Task: estimate the r2SCAN result for the (11-20) surface of Ta4CN3 in P-6m2 (7.4 Å film).
Answer: surface energy γ 3.21 J m-2

Q: What does PBEsol give for the (100) Zr2ZnAl surface in No. 139 (6.4-Å-thick slab)?
A: The DOS within ~0.2 eV of EF is 1.056 states/eV per atom.

Q: What does r2SCAN give for CuCr2Se4 in No. 141?
A: The DOS within ~0.4 eV of EF is 0.296 states/eV per atom, the spin polarization near the Fermi level is 51.50 % and the largest atomic spin magnetic moment is 3.026 Bohr magnetons.
When CuCr2Se4 (spinel, Fd-3m) is measured, the ordered moment is 2.3179 μB (for Cr, 298 K, B site).

Q: What does r2SCAN give for an yttrium substitutional on hafnium in ordered Hf0.5Zr0.5Zn2 in No. 216 (on 1 of 4 sublattice sites)?
A: The a-axis length is 7.354 Å, the average nearest-neighbor distance at the 16-coordinate dopant site is 3.120 Å and the ΔV_atom/V_atom is 1.709 %.

Task: estimate the r2SCAN result for a neutral palladium vacancy defect (10-fold site) in Pd5Sn7 in No. 107 (36-atom supercell, Sn-rich conditions).
Answer: energy of formation 0.31 eV

Q: What does LDA give for the (11-20) Ir3Pt surface in No. 166 (4.1-Å-thick slab)?
A: The DOS within ~0.2 eV of EF is 2.102 states/eV per atom.

Q: What does HSE06 give for the (010) Pb3SnS4 surface in No. 11 (10.3-Å-thick slab)?
A: The mean nearest-neighbour distance is 2.637 Å, the film thickness measured between the outermost atomic centers is 8.225 Å and the closest atom–atom distance is 2.421 Å.

Task: estimate the PBEsol+DMFT result for a neutral gold-on-vanadium antisite defect in V6AuSi in No. 200 (supercell size: 32 atoms).
Answer: largest screened d-shell local moment in the paramagnetic phase 0.441 Bohr magnetons and largest instantaneous d-electron local moment 1.945 Bohr magnetons

Q: What does PBEsol give for a neutral cerium vacancy defect in Ba2CePtO6 in No. 225 (supercell size: 40 atoms) (remark: doubtful: the moment doesn't fit the electron count, so bands are partly filled on this k-mesh)?
A: The total magnetic moment per cell is 3.349 Bohr magnetons and the largest atomic spin magnetic moment is 0.303 Bohr magnetons.

Task: estimate the PBEsol result for the (001) CsAuTe surface in No. 51 (7.3-Å-thick slab).
Answer: calculated electronic band gap 1.27 eV

Task: estimate the PBEsol result for the (11-20) SrSnTeO6 surface in No. 149 (8.0-Å-thick slab).
Answer: EA 5.22 eV

Task: estimate the r2SCAN result for the (101) surface of CoNi4Cu in P4/mmm (9.6 Å film).
Answer: net spin moment 0.77 Bohr magnetons per atom

Task: estimate the LDA result for the (100) Ag2GeSSe2 surface in No. 36 (18.2-Å-thick slab).
Answer: EA 5.07 eV

Task: estimate the vdW-DF2 result for a sheet of Li2HfCl6 in R-3 (3 layers).
Answer: EA 4.19 eV

Task: estimate the MACE-MPA-0 (machine-learned potential) result for Sc2Ag3Ga2 in No. 65.
Answer: wavenumber of the lowest-lying optical phonon at the Brillouin zone centre (negative if imaginary) 59.35 cm⁻¹

Task: estimate the r2SCAN result for HfNbMn2 in No. 123.
Answer: ΔHf -0.01 eV/atom

Q: What does HSE06 give for Sc5Pt4Zn in No. 123?
A: The DOS within ~0.2 eV of EF is 0.378 states/eV per atom.

Q: What does PBEsol give for an indium substitutional on aluminum in Ti3AlC in No. 166 (on 1 of 7 sublattice sites)?
A: The ΔE_sub is 0.04 eV.

Q: What does PET-OMAD-S (machine-learned potential) give for a neutral indium vacancy defect (site 1 of 3) in In5AlSb6 in No. 115 (supercell size: 24 atoms, reference: pure elements)?
A: The energy of formation is 2.21 eV.

Task: estimate the PBEsol result for a neutral Au vacancy in Ba2AuSi in R3m (28-atom cell).
Answer: DOS within ~0.4 eV of EF 0.770 states/eV per atom

Q: What does PBEsol give for Zn7S2Te5 in No. 160?
A: The bulk modulus K is 55 GPa.

Task: estimate the HSE06 result for Nb2Cu4AlGa in No. 123.
Answer: calculated electronic band gap 0.00 eV

Task: estimate the PBEsol result for the (11-20) surface of MgHgI2 in R-3m (10.2 Å film).
Answer: surface energy γ 0.12 J m-2

Task: estimate the RS-DDH result for a fluorine substitutional on oxygen (site 2 of 3) in kagome-staircase Ni3V2O8 (on 1 of 16 sublattice sites) (remark: doubtful).
Answer: calculated width of the largest electronic gap close to EF 1.895 eV, calculated occupied-unoccupied gap 1.895 eV, total magnetic moment per cell 11 Bohr magnetons and largest atomic spin magnetic moment 1.666 Bohr magnetons
As measured, undoped Ni3V2O8 (Kagome staircase, commensurate antiferromagnetic state, Cmce) has a band gap of 2.35 eV (single crystal, 1.6 K, optical absorption).